Computed values

tetragonal TiZn<sub>3</sub> (P4/mmm) by DFT-LDA -> density of electronic states g(E) within roughly 0.2 eV on either side of the Fermi level 0.517 states/eV per atom
tetragonal LaFeGe<sub>3</sub> (I4mm) by HSE06 hybrid DFT -> density of electronic states g(E) within roughly 0.2 eV on either side of the Fermi level 0.330 states/eV per atom
tetragonal ScAu<sub>4</sub>Zn<sub>3</sub> (P4/mmm) by AM05 -> density of electronic states g(E) within roughly 0.2 eV on either side of the Fermi level 0.331 states/eV per atom
orthorhombic Y<sub>2</sub>ZnAl (Amm2) by DFT-LDA -> density of electronic states g(E) within roughly 0.2 eV on either side of the Fermi level 1.124 states/eV per atom, Fermi velocity averaged over the Fermi surface 2.378 10⁵ m/s
TiPdAu (I4mm) by DFT (PBEsol) -> density of electronic states g(E) within roughly 0.2 eV on either side of the Fermi level 0.518 states/eV per atom, Fermi velocity averaged over the Fermi surface 3.625 10⁵ m/s, G<sub>VRH</sub> 51.66 GPa, isotropic Young's modulus in the Voigt–Reuss–Hill (VRH) scheme 141.8 GPa, C11 210.0 GPa, C12 194.1 GPa
trigonal CuRh<sub>2</sub> (P-3m1) by DFT (PBEsol) -> density of electronic states g(E) within roughly 0.2 eV on either side of the Fermi level 1.154 states/eV per atom, Fermi velocity averaged over the Fermi surface 3.868 10⁵ m/s, ħω_p (directional average) 7.033 eV, ab-plane unscreened plasma frequency 7.328 eV, c-axis Drude plasma frequency 6.403 eV, ρ<sub>0λ</sub> averaged over transport directions 5.616 10⁻¹⁶ Ω m²
monoclinic Zr<sub>2</sub>WS<sub>6</sub> (C2/m) by optB88-vdW -> density of electronic states g(E) within roughly 0.2 eV on either side of the Fermi level 0.571 states/eV per atom
tetragonal ScGeSb (P4/nmm) by TM -> density of electronic states g(E) within roughly 0.2 eV on either side of the Fermi level 0.603 states/eV per atom
VMoPt4 (Pmmm), on the lattice of NbMoPt4 by DFT (PBEsol) -> density of electronic states g(E) within roughly 0.2 eV on either side of the Fermi level 0.690 states/eV per atom
trigonal VSnS<sub>3</sub>Se (P3m1), lattice parameters set to VPtS<sub>3</sub>Se values by DFT-LDA -> density of electronic states g(E) within roughly 0.2 eV on either side of the Fermi level 0.425 states/eV per atom, spin polarization P close to the Fermi level 17.04 %, max. atomic spin moment m<sub>s</sub> 0.719 μ_B
monoclinic LuZrGe<sub>4</sub> (Pm) by r2SCAN+SOC -> density of electronic states g(E) within roughly 0.2 eV on either side of the Fermi level 0.270 states/eV per atom
CoPt (P4/nmm), on the lattice of RuPt by LDA+SOC -> density of electronic states g(E) within roughly 0.2 eV on either side of the Fermi level 1.140 states/eV per atom, max. atomic spin moment m<sub>s</sub> 1.797 μ_B, highest atom-resolved orbital moment m<sub>L</sub> in absolute value 0.075 μ_B; vs observed: CoPt (P4/mmm): ordered moment = 1.7 μB (for Co, on a powder)
tetragonal TiMoRu<sub>3</sub>Co<sub>3</sub> (P4mm) by revTPSS -> density of electronic states g(E) within roughly 0.2 eV on either side of the Fermi level 1.115 states/eV per atom
trigonal BaLaZn<sub>2</sub>Si<sub>2</sub> (P-3m1), (0001) in-plane biaxial strain of -2% by MS1 -> density of electronic states g(E) within roughly 0.2 eV on either side of the Fermi level 0.525 states/eV per atom
cubic WMoPtAl (F-43m), lattice parameters set to WMoNiAl values by HSE06 hybrid DFT -> density of electronic states g(E) within roughly 0.2 eV on either side of the Fermi level 0.573 states/eV per atom, Fermi velocity averaged over the Fermi surface 4.509 10⁵ m/s
orthorhombic La<sub>2</sub>ZnSn (Pmm2) by r2SCAN+rVV10 -> density of electronic states g(E) within roughly 0.2 eV on either side of the Fermi level 0.591 states/eV per atom, Fermi velocity averaged over the Fermi surface 3.090 10⁵ m/s